RbGaF3 (space group P-1)
functional: vdW-DF2
volume: 20.0 Å³/atom

intermetallic Cd2Cu (space group P4/mmm)
functional: PBEsol
volume: 17.0 Å³/atom

indium sulfide (In2S3) (space group I41md)
functional: HSE06
volume: 31.2 Å³/atom
experimental value: In2S3 (R-3c): volume 21.83 Å³/atom (diffraction)

AuAlSe2O8 (space group C2/m)
functional: rMS-RPBEl
volume: 16.6 Å³/atom

Ag2Ga2S3Te (space group C2), -1.5% equibiaxial strain in (001)
functional: HSE06
volume: 23.5 Å³/atom

white P (space group P-1)
functional: r2SCAN+D3(BJ)-ATM
volume: 26.2 Å³/atom
experimental value: volume 26.47 Å³/atom (158 K, diffraction)

Cu2La2Sb2N (space group I4/mmm)
functional: r2SCAN
volume: 22.8 Å³/atom

α-ZnP2 (space group P43212), -1.5% uniaxial strain along [001]
functional: PET-OMat-S (machine-learned potential)
volume: 20.1 Å³/atom
experimental value: unstrained ZnP2 (P41212): volume 19.99 Å³/atom (diffraction)

CaAu2GeS4 (space group I222)
functional: PBEsol
remark: doubtful: it relaxed to a cell whose proportions differ from the given one's by over 8%
volume: 22.7 Å³/atom

In3GaP3As (space group Cm), +1.2% equibiaxial strain in (001)
functional: PBEsol
volume: 25.0 Å³/atom

intermetallic Ta3Cu2 (space group I4/mmm), at a pressure of 4 GPa
functional: HSE06
volume: 15.4 Å³/atom

ordered ZnS0.8Te0.2 (space group R3m)
functional: Stillinger-Weber (force field)
volume: 21.8 Å³/atom

lanthanum nickel germanide (La2NiGe3) (space group Pmm2)
functional: r2SCAN+rVV10
volume: 22.0 Å³/atom

Cs2PtS2 (space group Immm)
functional: WC
volume: 27.9 Å³/atom

CuTlSe2 (space group I-42d)
functional: r2SCAN+SOC
volume: 25.5 Å³/atom
experimental value: volume 24.81 Å³/atom (diffraction)

intermetallic YMnIr2Al (space group I-4m2)
functional: PBEsol
remark: not the ground state
volume: 17.4 Å³/atom

CdHg2ZnS4 (space group Cm)
functional: HSE06
volume: 24.2 Å³/atom

Mg2Hg4TeSSe4 (space group C2/m)
functional: HISS
volume: 23.0 Å³/atom

intermetallic BaPtTlSn2 (space group Imm2)
functional: PBEsol
volume: 27.0 Å³/atom

Ca2AgAu4Sb3 (space group P-4m2)
functional: r2SCAN+SOC
volume: 23.6 Å³/atom

IrAsTe (space group Pmn21)
functional: HSE06
volume: 20.3 Å³/atom

GaAl3Sb3As (space group Pm)
functional: PET-OMAD-S (machine-learned potential)
volume: 27.4 Å³/atom

Sn2GePb5 (space group R3m)
functional: PBEsol
volume: 37.2 Å³/atom

D019 Ti3Al
functional: r2SCAN
volume: 16.6 Å³/atom
experimental value: volume 16.72 Å³/atom (300 K, diffraction)